crystal, symmetry, functional, remark, result, lab value
rutile TiO2, No. 136, LDA+U, -, V/N 10.5 Å³/atom, volume 10.41 Å³/atom (diffraction)
InAlAsSb, No. 115, DFT-LDA, doubtful: it includes the strain energy of another functional's geometry, enthalpy of formation -0.19 eV/atom, -